formula  space group  method  volume per atom [Å^3/atom]  lab value
YMnRuP2  I-4m2  DFT-r2SCAN  15  -
TiPdPtGa  #119  DFT-r2SCAN  15  -
Ca2LaZn4Si4  #71  DFT-r2SCAN  20  -
Pd3Au2Bi  P-3m1  DFT-r2SCAN  18  -
CsNiTc2O8  P-1  r²SCAN+U  18  -
MgCu5Al7  #44  DFT-r2SCAN  14  -
CsRbNbF6  #163  DFT-r2SCAN  21  -
Ru3Be17  Im-3  DFT-r2SCAN  9  -
YUPo4  Imm2  r²SCAN+rVV10  33  -
MnFe6Co  #166  DFT-r2SCAN  12  -
Cr2PaIO8  #65  DFT-r2SCAN  12  -
Ti2WRu  P4/mmm  DFT-r2SCAN  15  -
Mg3WPd12  #123  DFT-r2SCAN  15  -
Ca2Au12Zn5  #166  DFT-r2SCAN  18  -
C24H24MnN6O4  #2  r²SCAN+rVV10  9  -
Ca2Rh3P2  #12  DFT-r2SCAN  17  -
LuFeC2  Amm2  DFT-r2SCAN  12  -
tristrontium magnesium disilicate (Sr3MgSi2O8)  #15  DFT-r2SCAN  13  Sr3MgSi2O8 (P21/c): volume 12.78 Å³/atom (diffraction)
Ba3SrCa2W2O12  P1  DFT-r2SCAN  15  -
Sc3Pt3Zn  #63  DFT-r2SCAN  18  -
K6TeO6  #148  DFT-r2SCAN  18  -
MgAg2Au8  #12  DFT-r2SCAN  17  -
Ca3SeS2  #71  DFT-r2SCAN  24  -
Mn3Fe2Sn(PO4)6  #1  r²SCAN+U  12  -
Sr2Pt2Sn3  #12  DFT-r2SCAN  25  -
LiEuCu2F8  #97  r²SCAN+U  12  -
Ba2CuZn3Ge4  #115  DFT-r2SCAN  21  -
Sr5Al2Sn5  #12  DFT-r2SCAN  32  -
NaV(HPO4)2  #15  r²SCAN+U  11  -
ScPtZn3  #221  DFT-r2SCAN  16  -
Sc2PdAl  #225  DFT-r2SCAN  19  -
ZnGaAl2  P4/mmm  DFT-r2SCAN  16  -